Simulation summary

AlGaAs2 (P3m1, trigonal), keeping the AlGaP2 lattice
functional: DFT-LDA
directionally averaged hole effective mass (harmonic mean): 0.235 mₑ

Cu2ZnSnSe4 (I-42m), +1.5% biaxial strain in the (100) plane, other dimensions held
functional: DFT (PBE)
⟨d_NN⟩: 2.489 Å
shortest Zn nearest-neighbour distance: 2.533 Å
d_max from Zn to its first coordination shell: 2.533 Å

ScAl3O6 (P-3m1)
functional: DFT (PBE)
computed band gap E_g: 4.07 eV

Cu3NbSe3S (R3m, rhombohedral), (11-20) biaxial strain, ε = -1%
functional: RPBE
remark: doubtful
CBM effective mass: 1.09 mₑ

Zr2SSeTe2 (P3m1, trigonal), uniaxial [1-100] strain of -1%
functional: PBE+D3(BJ)
mean lateral strain ε_lat: 0.342 %

hexagonal nickel monoselenide
functional: rSCAN
volume per atom: 15.1 Å^3/atom
lab value: volume = 15.51 Å³/atom (diffraction)

aluminum(III) oxide (Al2O3) (R3m, rhombohedral), uniaxial [0001] strain of +2.4%
functional: GLLB-SC
CBM effective mass: 0.41 mₑ

Na2Zn (I4/mcm, tetragonal)
functional: DFT (PBE)
C33: 23.87 GPa
C44: 8.74 GPa

Ga4Sb3As (P-43m, cubic), uniaxial [001] strain of -1%
functional: SevenNet-l3i5 (machine-learned potential)
strain-induced change in total energy: 0.342 meV/atom
σ (uniaxial, tension positive): -0.388 GPa

ScTi3N4 (Pm-3m, cubic), (001) plane strained biaxially by +2%, remaining dimensions unchanged
functional: DFT (PBE)
⟨d_NN⟩: 2.154 Å
shortest N nearest-neighbour distance: 2.154 Å
d_max from N to its first coordination shell: 2.197 Å

ScNbCo2Bi2 (R3m, rhombohedral), keeping the ScNbCo2Sb2 lattice
functional: DFT-LDA
⟨d_NN⟩: 2.510 Å
Bi-site bond distance averaged over the first neighbor shell: 2.727 Å

molybdenum(IV) selenide (MoSe2), two-dimensional (2D) nanosheet
functional: DFT (PBE)
average in-plane Young's modulus of the sheet: 103.7 N/m

zirconium orthogermanate (ZrGeO4) (I41/a, tetragonal)
functional: DFT (PBEsol)
volume per atom: 10.4 Å^3/atom
lab value: volume = 10.41 Å³/atom (diffraction)

rutile titanium(IV) oxide (P42/mnm, tetragonal), (110) biaxial strain, ε = +1.5%
functional: GW (G₀W₀@PBE)
computed minimum direct band gap: 3.251 eV
lab value: unstrained TiO2 (rutile, P42/mnm): smallest direct gap = 3.2 eV

BaIn2SbP (P63mc, hexagonal)
functional: MACE-MPA-0 (machine-learned potential)
frequency of the lowest Γ-point optical mode (negative values denote imaginary frequencies): 27.50 cm-1

Cs2SiF6 (Fm-3m), on the lattice of Rb2SiF6
functional: DFT (PBE)
remark: without LO-TO splitting
highest optical phonon frequency at Γ: 691 cm-1
lab value: unstrained Cs2SiF6 (Fm-3m): highest zone-centre phonon = 723 cm⁻¹ (powder, infrared absorption in Nujol mull)

SnGe4 (R3m, rhombohedral), (010) biaxial strain, ε = +1.2%
functional: DFT (PBE)
strain-induced change in total energy: 2.362 meV/atom
half-trace of the in-plane stress tensor (compression negative): 1.269 GPa

MgBe2N2 (P-3m1)
functional: rSCAN
directionally averaged hole effective mass (harmonic mean): 0.732 mₑ

Nb2Mo2Se5S (Pm, monoclinic), (001) biaxial strain, ε = +2.4%
functional: DFT (PBE)
d_max from Se to its first coordination shell: 3.294 Å
strain component in the direction normal to (001): -0.549 %

MnFePt2 (Pmmm, orthorhombic)
functional: PW91
volume per atom: 14.4 Å^3/atom

Ba2HfRuO6 (P4/mmm, tetragonal), (001) biaxial strain, ε = -0.8%
functional: DFT (PBEsol)
remark: not the ground state; doubtful
strain-induced change in total energy: 2.352 meV/atom
half-trace of the in-plane stress tensor (compression negative): -3.237 GPa

pre-perovskite lead(II) titanate (I4/m, tetragonal), (110) biaxial strain, ε = -0.75%
functional: r2SCAN meta-GGA
CBM effective mass: 1.15 mₑ

lead ferrotantalate (Pb2FeTaO6) (P4/mmm, tetragonal)
functional: DFT (PBEsol)
remark: doubtful: the average over energy may be far from the value at the Fermi level itself, and can even change the other way
DOS within ~0.2 eV of E_F: 0.264 states/eV per atom
electron spin polarization in an energy window around E_F: -51.17 %

hcp elemental magnesium
functional: revPBE
volume per atom: 23.4 Å^3/atom
lab value: volume = 23.79 Å³/atom (diffraction)